[vdW-DF3-opt2] SnP3 [Pmm2]: volume per atom = 20 A^3/atom; vs observed: SnP3 (R-3m): volume 20.65 Å³/atom (diffraction)
[HSE06 hybrid DFT] MnZnO2 [P-4m2]: volume per atom = 13 A^3/atom
[HSE06+D3] SiCl3 [R-3], at 8 GPa: volume per atom = 21 A^3/atom
[r2SCAN+D3(BJ)-ATM] Pd3Cu [Pm-3m]: volume per atom = 14 A^3/atom
[r2SCAN meta-GGA] MgTl2SiS4 [I-42m]: volume per atom = 24 A^3/atom
[DFT (PBEsol)] MgSc2Au [P4/mmm]: volume per atom = 20 A^3/atom
[MACE-MPA-0 (machine-learned potential)] Ba2LuAsO6 [Fm-3m]: volume per atom = 14 A^3/atom
[PET-MAD-S 1.6 (machine-learned potential)] SrCuGe [I4_1md]: volume per atom = 23 A^3/atom
[DFT-LDA] ScGe2 [Cmcm]: volume per atom = 17 A^3/atom
[MACE-MPA-0 (machine-learned potential)] Ba4Hf3SnO12 [P4/mmm]: volume per atom = 15 A^3/atom
[r2SCAN meta-GGA] HfS2 [I4/m]: volume per atom = 26 A^3/atom
[PET-MAD-S 1.6 (machine-learned potential)] V2PdAuS4 [P-3m1]: volume per atom = 16 A^3/atom
[DFT-LDA] Ga4Te5Se [Cm]: volume per atom = 28 A^3/atom
[MACE-MPA-0 (machine-learned potential)] Sc2TiSnO7 [Cm]: volume per atom = 14 A^3/atom
[r2SCAN meta-GGA] InGaBP3 [P6_3mc]: volume per atom = 19 A^3/atom
[PET-OMat-S (machine-learned potential)] Na2InGaSe4 [I-4], at 1 GPa: volume per atom = 29 A^3/atom
[r2SCAN+rVV10] Sn2PtS2Se4 [P3m1]: volume per atom = 24 A^3/atom
[r2SCAN+rVV10] VGeW [I4mm]: volume per atom = 14 A^3/atom
[HSE06 hybrid DFT] W2RhAg [I4/mmm]: volume per atom = 15 A^3/atom
[MS1] CsCd2BO3Cl2 [R32]: volume per atom = 28 A^3/atom
[r2SCAN meta-GGA] CdZnSn2As4 [I-4], at 3 GPa: volume per atom = 26 A^3/atom
[DFT-LDA] Ag2CuAsTe4 [I-4], +1% biaxial strain in the (110) plane: volume per atom = 29 A^3/atom
[vdW-DF] SrCaMg4P2As2 [Cm]: volume per atom = 25 A^3/atom
[HSE06 hybrid DFT] FeCu2Al4 [I4/mmm]: volume per atom = 14 A^3/atom
[r2SCAN+D3(BJ)] BS [P-3m1]: volume per atom = 14 A^3/atom
[DFT (PBEsol)] SrCaSc4O8 [F-43m], +2.25% biaxial strain in the (110) plane: volume per atom = 14 A^3/atom
[r2SCAN+SOC] Al7P4Sb3 [R3]: volume per atom = 24 A^3/atom
[DFT (PBEsol)] BaSr2Ga3Sn3H3 [R3]: volume per atom = 22 A^3/atom
[HSEsol] Zn4SeSPo2 [I-4], +3% uniaxial strain along [110]: volume per atom = 26 A^3/atom
[DFT (PBEsol)] Ta3GeC [Cmcm]: volume per atom = 14 A^3/atom
[r2SCAN+D3(BJ)] CsNaCdO2 [C2/m]: volume per atom = 19 A^3/atom
[HSE06 hybrid DFT] rhombohedral Sb, +1.5% biaxial strain in the (10-10) plane: volume per atom = 32 A^3/atom; vs observed: unstrained Sb (R-3m): volume 30.14 Å³/atom (diffraction)